First-principles data

At the DFT-PBEsol level, a neutral H interstitial defect (H_{i}) in C15 V2Zr (simulation box of 24 atoms) (remark: doubtful) shows a density of states within about 0.4 eV of the Fermi level of 1.559 states/eV per atom.
At the DFT-r2SCAN level, neutral antisite Ni on the Co sublattice (Ni_{Co}) (site 2 of 2) in Co4NiSi10 [P-1, No. 2] (simulation box of 30 atoms) shows a density of states within about 0.4 eV of the Fermi level of 0.238 states/eV per atom.
According to DFT-PBE, the (100) surface plane of marcasite-type CuSe2 (12.4 Å thick layer) (remark: doubtful: it includes the strain energy of another functional's geometry) has a surface energy of 0.32 J/m².
According to DFT-PBEsol, the (11-20) surface of TiS [P-6m2] (6.4 Å film) has a work function of 3.78 eV.
At the DFT-PBE level, ordered Ga0.75Al0.25Sb [Cm, No. 8] shows a bulk modulus of 45 GPa.
At the DFT-PBEsol level, the (100) surface plane of CoFe3 [Pmma, No. 51] (4.0 Å thick layer) shows a mean distance to the nearest neighbour of 2.367 Å, a distance between the film's outermost nuclei of 2.030 Å and a shortest distance between two atoms of 2.344 Å.
At the DFT-PBE level, Se substituting for S in a sheet of GaS (1 in 18) shows an ionization potential of 6.04 eV.
According to DFT (LDA), a freestanding sheet of α-MoTe2 (N = 3 layers) has an electron affinity of 4.21 eV. When MoTe2 (P63/mmc) is measured, the electron affinity is 4.14 eV (film, 5.6 nm, UPS valence edge combined with the Tauc gap).
According to TPSS, Ti substituting for Sc (8-fold site) in Sc5Si3 [P63/mcm] (10% Ti) (remark: doubtful: the average over energy may be far from the value at the Fermi level itself, and can even change the other way) has a density of states within about 0.4 eV of the Fermi level of 0.744 states/eV per atom.
At the PET-OMat-S (machine-learned potential) level, TlSe-type STl shows a formation energy of -0.22 eV per atom. Measurements on STl (I4/mcm) find a formation enthalpy of -52.72 kJ/mol (298 K).
At the PBE+D3(BJ) level, the (11-20) surface plane of AlGaNP [R3m, No. 160] (3.5 Å thick layer) shows an ionization potential of 5.73 eV.
At the DFT-PBEsol level, the (110) surface of Mg2Si [Fm-3m] (11.2 Å film) shows a surface energy of 0.90 J/m².